DFT results

crystal  space group  system  expt.  method  result
ordered Mg₀.₄Cd₀.₆S₀.₆Te₀.₄  R3m  -  -  r²SCAN  unit cell dimension a 4.298 Å; c-axis lattice parameter 52.90 Å; density ρ 4.340 g/cm^3; avg. NN distance rNN 2.571 Å
CsRbHOCl  P1  -0.75% biaxial strain in the (001) plane  -  r²SCAN  unit cell dimension a 4.454 Å; b 4.451 Å; c-axis lattice parameter 7.013 Å; density ρ 3.316 g/cm^3; avg. NN distance rNN 2.095 Å; shortest Cl–neighbor distance in the first coordination shell 2.848 Å
B2PSb  R3m  -  -  r²SCAN  unit cell dimension a 3.469 Å; c-axis lattice parameter 17.08 Å; density ρ 4.880 g/cm^3; avg. NN distance rNN 2.033 Å; shortest P–neighbor distance in the first coordination shell 1.929 Å; distance from P to its farthest first-shell neighbor 2.093 Å
Hf3 S2 Se2 Te2  P3m1  under biaxial strain of -0.75% in the (0001) plane  -  r2SCAN+D3(BJ)  unit cell dimension a 3.746 Å; c-axis lattice parameter 19.05 Å; density ρ 7.261 g/cm^3; avg. NN distance rNN 2.652 Å; shortest S–neighbor distance in the first coordination shell 2.529 Å; distance from S to its farthest first-shell neighbor 2.556 Å
3R-MoS2  R3m  -2.4% biaxial strain in the (0001) plane  unstrained MoS2 (3R, R3m): density = 5.0098 g/cm³ (single crystal); unstrained MoS2 (molybdenite-3R, R3m): a = 3.16, c = 18.45 Å  rev-vdW-DF2  unit cell dimension a 3.098 Å; c-axis lattice parameter 18.73 Å; density ρ 5.124 g/cm^3; avg. NN distance rNN 2.396 Å; shortest S–neighbor distance in the first coordination shell 2.396 Å; distance from S to its farthest first-shell neighbor 2.397 Å
ordered Mg₀.₅Hg₀.₅Te  P4̄m2  under biaxial strain of +0.5% in the (001) plane  -  HSE  unit cell dimension a 4.647 Å; c-axis lattice parameter 6.417 Å; density ρ 5.754 g/cm^3; avg. NN distance rNN 2.812 Å; shortest Te–neighbor distance in the first coordination shell 2.801 Å; distance from Te to its farthest first-shell neighbor 2.846 Å
ordered Cd₀.₇₅Zn₀.₂₅Te  Amm2  -  -  HSE  unit cell dimension a 4.560 Å; b 9.136 Å; c-axis lattice parameter 12.94 Å; density ρ 5.624 g/cm^3; avg. NN distance rNN 2.755 Å; shortest Te–neighbor distance in the first coordination shell 2.692 Å
ilmenite-type calcium stannate  -  -  a = 5.487, c = 15.287 Å (diffraction); CaSnO3 (perovskite type, Pnma): density = 5.572 g/cm³ (X-ray cell volume)  r²SCAN  unit cell dimension a 5.502 Å; c-axis lattice parameter 15.30 Å; density ρ 5.136 g/cm^3; avg. NN distance rNN 2.102 Å